[HSE12] AgZnCdGaTe4 [Pm]: calculated band gap = 0.32 eV
[DFT (PBEsol)] Co3Si [Pm-3m], neutral Si vacancy defect (VSi), 32-atom cell: density of electronic states g(E) within roughly 0.4 eV on either side of the Fermi level = 1.549 states/eV per atom, spin polarization P close to the Fermi level = -29.88 %, maximum site-projected spin moment = 0.810 μ_B
[hybrid DFT (HSE06)] Rb4AuBr3 [Cmmm], neutral Br self-interstitial (Br_i), 32-atom cell: calculated largest eigenvalue gap in the neighborhood of the Fermi level = 1.961 eV, calculated highest occupied to lowest unoccupied eigenvalue gap = 1.198 eV, total spin moment per cell = 1 μ_B, maximum site-projected spin moment = 0.174 μ_B
[DFT (r2SCAN)] MnP-type WP [Pnma], (110) surface, 8.4 Å film: work function = 4.67 eV
[DFT (r2SCAN)] Y4BiTe2S [Imma]: V/N = 28.1 A^3/atom
[DFT (r2SCAN)] Mg3ZrCu8 [P3m1], Fe substituting for Cu (FeCu) (site 1 of 4), 1 in 24: density of electronic states g(E) within roughly 0.4 eV on either side of the Fermi level = 0.433 states/eV per atom, spin polarization P close to the Fermi level = -5.34 %, total spin moment per cell = 3.102 μ_B, maximum site-projected spin moment = 2.967 μ_B
[DFT (r2SCAN)] Sc3Se2 [Pnma], W substituting for Sc (site 2 of 3), 1 in 24: density of electronic states g(E) within roughly 0.4 eV on either side of the Fermi level = 0.571 states/eV per atom
[DFT (r2SCAN)] Mg3Bi2 [R-3c], (0001) slab, 14.3 Å film: specific surface energy = 0.42 J/m2
[hybrid DFT (HSE06)] Pb2CdSeTe2 [P3m1], (11-20) slab, 6.6 Å film: mean nearest-neighbour (NN) spacing = 2.807 Å, z_max − z_min of the slab's atomic positions = 4.927 Å, closest atom–atom distance = 2.540 Å
[DFT-LDA] LaAg2O4 [C2/c], neutral Ag-on-La antisite, 28-atom cell, from the pure elements (remark: doubtful: it includes the strain energy of another functional's geometry): E_form = 9.55 eV
[DFT (r2SCAN)] Tl2HfSe3 [P21/m], (010) surface, 4.0 Å film: VBM depth below vacuum = 5.72 eV
[DFT (r2SCAN)] Ag3In [Pmmn]: V/N = 18.3 A^3/atom [measured: Ag3In (Pm-3m): volume = 17.79 Å³/atom (diffraction)]
[PET-OMAD-S (machine-learned potential)] Sn6Te4Se [C2] (remark: doubtful: the cell and its end members may not have kept one structure): formation energy referenced to the C2/m phases of Sn6Se5 and Sn6Te5 = 0.975 meV/atom
[vdW-DF2] orthorhombic KMnF3 [Pnma], O substituting for F (OF) (3-fold site), 8.33% O (remark: not the ground state): calculated highest occupied to lowest unoccupied eigenvalue gap = 0.000 eV
[hybrid DFT (HSE06)] BaCrO4 [Cmcm], (001) slab, 7.9 Å film: specific surface energy = 0.22 J/m2
[MACE-MPA-0 (machine-learned potential)] V5Au [Cmmm]: V/N = 14.1 A^3/atom
[HSE12s] Zr4CSb2As [P-3m1]: calculated band gap = 0.00 eV
[revTPSS] Ba2HfO4 [I4/mmm], (001) slab, 13.3 Å film (remark: doubtful: it includes the strain energy of another functional's geometry): specific surface energy = 0.50 J/m2
[SOGGA] Mg3La4Sc, (110) film, about 11 Å thick, with Y for the outermost La: calculated band gap = 0.00 eV
[hybrid DFT (HSE06)] Nb14MoRh [P4/mmm], Ta substituting for Nb (TaNb) (site 1 of 5), 1 in 28: density of electronic states g(E) within roughly 0.4 eV on either side of the Fermi level = 0.860 states/eV per atom
[r2SCAN+rVV10] ordered SnW0.5Mo0.5S4 [P-6m2]: ΔE_f = -0.55 eV/atom
[r2SCAN+D3(BJ)] β-GaSe [P6_3/mmc], Na substituting for Se (NaSe), 1 in 16 (remark: doubtful: the moment doesn't fit the electron count, so bands are partly filled on this k-mesh): total spin moment per cell = 0.778 μ_B, maximum site-projected spin moment = 0.076 μ_B
[DFT (r2SCAN)] MgLaPd2Ge2 [P-3m1], (10-10) surface, 7.5 Å film: specific surface energy = 1.43 J/m2
[DFT (r2SCAN)] Sc2S3 [Fddd], (010) slab, 7.7 Å film: EA = 4.22 eV
[DFT (r2SCAN)] TlTaSe3 [Pnma], (001) slab, 14.7 Å film: EA = 4.73 eV
[DFT (r2SCAN)] ordered BeGeP1.5Sb0.5 [C2]: arithmetic mean of the Voigt and Reuss shear moduli = 61.34 GPa, VRH Young's modulus = 146.8 GPa, VRH Poisson's ratio = 0.197, polycrystalline P-wave velocity = 6.311 km s⁻¹, polycrystalline transverse sound velocity = 3.878 km s⁻¹, θ_D^el = 475.5 K
[vdW-DF3-opt2] La3Ni2N3P2 [I4/mmm], (100) surface, 7.5 Å film: work function = 3.18 eV
[PET-OMat-S (machine-learned potential)] KNa2LaCl6 [R3], Li substituting for Na (LiNa) (site 1 of 2), 1 in 6: substitutional energy = 0.13 eV
[hybrid DFT (HSE06)] ordered Nb2In0.5Ga0.5C [P-6m2], neutral C vacancy defect (VC), 32-atom cell: density of electronic states g(E) within roughly 0.4 eV on either side of the Fermi level = 0.368 states/eV per atom
[DFT (PBEsol)] Ti3Ru2 [P4/mmm], (110) surface, 4.3 Å film: work function = 4.27 eV
[hybrid DFT (HSE06)] Y2Zr2N3 [C2/m], (001) slab, 5.5 Å film: work function = 3.52 eV
[DFT (PBEsol)] CaSiN2 [Pna21], S substituting for N (site 2 of 2), 1 in 16: substitutional energy = 2.56 eV